Simulation summary

Q: What does DFT-r2SCAN give for In2GaP2As (#156)?
A: The V/N is 25 Å^3/atom.

Q: What does DFT (LDA) give for TlAlSb2 (#115) (remark: doubtful)?
A: The elastic stiffness c44 is 27.51 GPa, the isotropic Poisson ratio (VRH) is 0.323, the longitudinal sound speed in the polycrystalline material is 3.429 km/s, the transverse wave speed cT in a polycrystalline solid is 1.755 km/s and the ΘD (elastic) is 183.9 K.

Q: What does DFT (LDA) give for RePt9 (P-6m2) (at 3 GPa)?
A: The change in cell volume is -0.963 %.

Task: estimate the DFT-HSE06 result for tetragonal Ruddlesden-Popper Sr3Hf2O7 (#139) (under 1.5 GPa pressure).
Answer: theoretical lowest direct band-gap energy E_dir 5.506 eV

Task: estimate the DFT-PBE result for Si6CSn5 (#8).
Answer: minimum first-shell distance around Sn 2.337 Å and maximum first-shell Sn–neighbour separation r_max 3.292 Å

Task: estimate the WC result for GaB3N2P2 (Amm2).
Answer: theoretical Eg 0.0 eV

Task: estimate the PBE+D3(BJ) result for HfSnS4 (P-3m1).
Answer: K0 38 GPa

Task: estimate the r2SCAN+rVV10 result for brucite-type H2CoO2 (+1.6% biaxial strain parallel to (0001), zero out-of-plane strain).
Answer: theoretical Eg 0.0 eV

Task: estimate the DFT-PBE result for RbKPb2I6 (#123).
Answer: V/N 53 Å^3/atom

Q: What does MACE-MPA-0 (machine-learned potential) give for Mg4SSeTe2 (P3m1)?
A: The elastic stiffness c44 is 12.91 GPa, the isotropic Poisson ratio (VRH) is 0.350, the longitudinal sound speed in the polycrystalline material is 4.479 km/s, the transverse wave speed cT in a polycrystalline solid is 2.154 km/s and the ΘD (elastic) is 232.9 K.

Q: What does PW91 give for Zr3WRu2Si3 (#38) ((001) plane strained biaxially by +3%)?
A: The theoretical Eg is 0.0 eV.

Q: What does DFT-PBE give for lonsdaleite (C) (#194) ((0001) plane strained biaxially by -0.8%)?
A: The theoretical Eg is 3.3 eV.
When unstrained C (diamond, Fd-3m) is measured, the band gap is 5.47 eV (300 K).

Q: What does HSE06@PBE give for Ga2TeSe (#156) (P3m1-type order, 40% pairs of dissimilar atoms)?
A: The theoretical Eg is 0.7 eV.
Experiment gives GaTe0.5Se0.5 (alloy, monoclinic, C2/m) a band gap of 1.8 eV (nanostructure, photoluminescence).

Task: estimate the SCAN result for hexagonal BN ((0001) plane strained biaxially by +1.5%).
Answer: theoretical lowest direct band-gap energy E_dir 3.908 eV
Experiment gives BN (hexagonal (layered), P63/mmc) a smallest direct gap of 6.42 eV (film, 300 K, photocurrent excitation spectroscopy).

Task: estimate the GLLB-SC result for wurtzite AlSb ((11-20) plane strained biaxially by -0.5%).
Answer: directional harmonic mean hole mass ⟨1/mh*⟩⁻¹ 0.289 m_0
Experiment gives unstrained AlSb (F-43m) a hole mass of 0.4 m_e.

Q: What does PBE+D3(BJ) give for GeCrTe3 (#148) ((0001) plane strained biaxially by +2%)?
A: The out-of-plane strain ε⊥ for the (0001) orientation is -2.523 %.

Task: estimate the r2SCAN+rVV10 result for MoReS4 (#160).
Answer: DOS within ~0.2 eV of EF 0.616 states/eV per atom

Q: What does PBE+D3 give for SnZnO2 (#99) (remark: doubtful)?
A: The electron effective mass is 0.32 m_0.

Q: What does DFT-PBE give for Cs2PdI2F4 (C2/m) (-1.2% biaxial strain in the (010) plane)?
A: The maximum first-shell I–neighbour separation r_max is 2.952 Å.

Task: estimate the DFT-PBE result for Li2FeTe2 (#115) (magnetic moments reversed on every other (110) plane).
Answer: V/N 25 Å^3/atom

Task: estimate the PBEsol+U result for a nanosheet of V2Cl3Br3 (same cell size and shape as Ti2Cl3Br3).
Answer: total magnetic moment per atom 0.5 μB/atom

Q: What does DFT-r2SCAN give for Hf2TiVO8 (Cm) (-1.5% uniaxial strain along [001])?
A: The largest single-site spin moment (m_max) is 1.011 μ_B, the strain energy Es is 1.897 meV/atom and the applied uniaxial stress (σ > 0 for tension) is -2.917 GPa.

Q: What does DFT-PBE give for CrTaO4 (#109) (+3% biaxial strain parallel to (001), zero out-of-plane strain)?
A: The total magnetic moment per atom is 0.5 μB/atom.

Task: estimate the EAM (force field) result for TaW2Mo3 (#6).
Answer: lowest ω_opt(Γ) (< 0 if imaginary) 97.39 1/cm